DFT results

At the PET-OMat-S (machine-learned potential) level, thortveitite (Sc2Si2O7) (space group C2/m) (-3% biaxial strain in the (100) plane) shows an elastic strain energy of 16.36 meV atom⁻¹ and an average in-plane stress (tensile positive) of -7.420 GPa. According to PBEsol+DMFT, AsBiFe4 (space group Imma) has a max. long-lived d moment (PM state) of 2.520 μB and a maximum short-time (τ = 0) d-shell moment of 2.726 μB. At the r2SCAN meta-GGA level, Al4As3GaN2 (space group I-4m2) shows a crystallographic density D_x of 4.243 g/cm3, an average nearest-neighbor distance of 2.163 Å, an a-axis lattice constant of 3.665 Å, a unit cell dimension c of 25.08 Å and an avg. NN distance at the As site (4 neighbors) of 2.376 Å. According to WC, pyrite-type magnesium peroxide (+1.5% axial strain in the [001] direction) has a lowest zone-centre optic mode frequency (negative when imaginary) of 208.7 1/cm. As measured, MgAl2O4 (Fd-3m) has a thermal conductivity of 15.1 W/(m K) (spinel, ceramic). At the DFT (PBEsol) level, magnesium aluminum oxide spinel shows a lowest zone-centre optic mode frequency (negative when imaginary) of 254.3 1/cm, an average lattice thermal conductivity at room temperature of 34.14 W/m·K and a directionally averaged lattice thermal conductivity at room temperature without isotope scattering of 34.54 W/m·K. Experimentally, unstrained MgO (rocksalt, Fm-3m) has a highest zone-centre phonon of 396 cm⁻¹ (single crystal, 300 K, infrared spectroscopic ellipsometry). According to r2SCAN meta-GGA, magnesia (space group Fm-3m) (+0.8% axial strain in the [110] direction) (remark: without LO-TO splitting) has a highest-frequency Γ mode without LO–TO splitting of 408 1/cm. According to DFT (PBEsol), Pd2AuIn (space group P4/mmm) has an atomic volume of 16.2 Å^3/atom. At the DFT (PBEsol) level, CN3NbW3 (space group P-6m2) shows an electrical resistivity at 300 K of 18.9 μΩ-cm.